Computed values

[SevenNet-l3i5 (machine-learned potential)] Ca2TiRuO6 [#87] (remark: without LO-TO splitting): highest optical phonon frequency at Γ = 770 cm^-1
[PBEsol] HfTi3O8 [#3], +1% biaxial strain in the (001) plane: computed min. direct gap = 2.747 eV
[PBE] Ga3B2P3Sb2 [#160]: a = 3.814 angstrom, lattice constant c = 47.67 angstrom, ρ = 4.706 g/cc, average nearest-neighbor distance ⟨d_NN⟩ = 2.270 angstrom, shortest Sb nearest-neighbour distance = 2.293 angstrom, d_max from Sb to its first coordination shell = 2.665 angstrom
[PW91] Li4SrTe2Br2 [#123], on the lattice of Li4SrSe2Br2: computed band gap = 2.57 eV
[rigid-ion Morse (force field)] ZnAl2O4 spinel [Fd-3m], -0.8% biaxial strain in the (001) plane: E(ε) − E(0) = 0.878 meV/atom, average in-plane normal stress (+ tensile, − compressive) = -1.910 GPa
[MACE-MPA-0 (machine-learned potential)] Ag2CoSn [#6]: Hill-averaged shear modulus G_H = 20.86 GPa, isotropic Young's modulus in the Voigt–Reuss–Hill (VRH) scheme = 57.42 GPa
[HSE06@PBE] t-hafnium dioxide: computed band gap = 6.46 eV [experimental value: HfO2 (P21/c): band gap = 5.9 eV]
[SevenNet-0 (machine-learned potential)] MgZnS2 [#123]: Hill-averaged shear modulus G_H = 36.83 GPa, isotropic Young's modulus in the Voigt–Reuss–Hill (VRH) scheme = 94.95 GPa, elastic constant C11 = 132.1 GPa, elastic constant C12 = 33.83 GPa, elastic constant C13 = 59.60 GPa, elastic constant C33 = 105.5 GPa
[PBEsol] SnSiC2 [#156], -0.75% biaxial strain in the (0001) plane: volume per atom = 12.9 Å³/atom
[PBEsol] Be3ZnO4 [Amm2]: volume per atom = 8.4 Å³/atom
[LDA] SnGeSeTe [#25] (remark: without LO-TO splitting): highest optical phonon frequency at Γ = 164 cm^-1
[PBEsol] Be4La2YScO10 [#1], -3% uniaxial strain along [001]: a = 5.162 angstrom, unit-cell parameter b = 5.202 angstrom, lattice constant c = 7.017 angstrom, ρ = 5.364 g/cc, average nearest-neighbor distance ⟨d_NN⟩ = 1.753 angstrom, shortest O nearest-neighbour distance = 1.583 angstrom